Simulation summary

PBE run on orthorhombic NiFe2C2 (nickel iron carbide) (space group No. 58) finished: largest spin moment on one atom = 1.920 μB
LDA+SOC run on cubic intermetallic WIr (space group No. 221), at the lattice parameters of WAg finished: calculated band gap = 0.00 eV
PET-MAD-S 1.6+D3(BJ) (machine-learned potential) run on tetragonal Rb3Na2Br5 (rubidium sodium bromide) (space group No. 139), under biaxial strain of +3% in the (001) plane finished: volume = 36.8 Å³ per atom
PBE+D3(BJ) run on rhombohedral PbSiN2 (space group No. 160) (remark: without LO-TO splitting) finished: highest zone-center phonon = 934 cm⁻¹
PBEsol run on orthorhombic K2GeAs2 (space group No. 72), under biaxial strain of +3% in the (001) plane finished: volume = 31.8 Å³ per atom; vs experiment: unstrained K2GeAs2 (Ibam): volume 30.58 Å³/atom (diffraction)
MACE-MPA-0 (machine-learned potential) run on SnBi2Te4, sheet, on the lattice of GeBi2Te4 finished: lowest optical phonon at the zone centre (negative if imaginary) = 25.64 cm⁻¹
SevenNet-l3i5+D3(BJ) (machine-learned potential) run on rhombohedral Cd2HfGeO6 (space group No. 146), P = 4 GPa (remark: doubtful) finished: volume = 11.4 Å³ per atom
MACE-MPA-0 (machine-learned potential) run on orthorhombic TiSi (titanium monosilicide) (space group No. 65) (remark: without LO-TO splitting) finished: highest zone-center phonon = 376 cm⁻¹
PBE run on trigonal NbMoN2 (niobium molybdenum nitride) (space group No. 164), uniaxial ε_[0001] = +3%, ε⊥ = 0 finished: mean distance to the nearest neighbour = 2.226 Å, shortest distance from Nb to its first shell of neighbours = 2.256 Å, longest distance from Nb to its first shell of neighbours = 2.256 Å
LDA (VWN) run on rhombohedral Mg3ZnO4 (magnesium zinc oxide) (space group No. 166), uniaxial ε_[0001] = +1%, ε⊥ = 0 finished: calculated band gap = 2.97 eV
r2SCAN run on V3Sb2 (space group R-3m), +2% biaxial strain in the (0001) plane, other dimensions held finished: calculated band gap = 0.00 eV; vs experiment: unstrained V3Sb2 (R-3m): band gap 0 eV (a metal, no gap)
r2SCAN run on monoclinic ZrVC2 (zirconium vanadium carbide) (space group No. 12) finished: volume = 11.0 Å³ per atom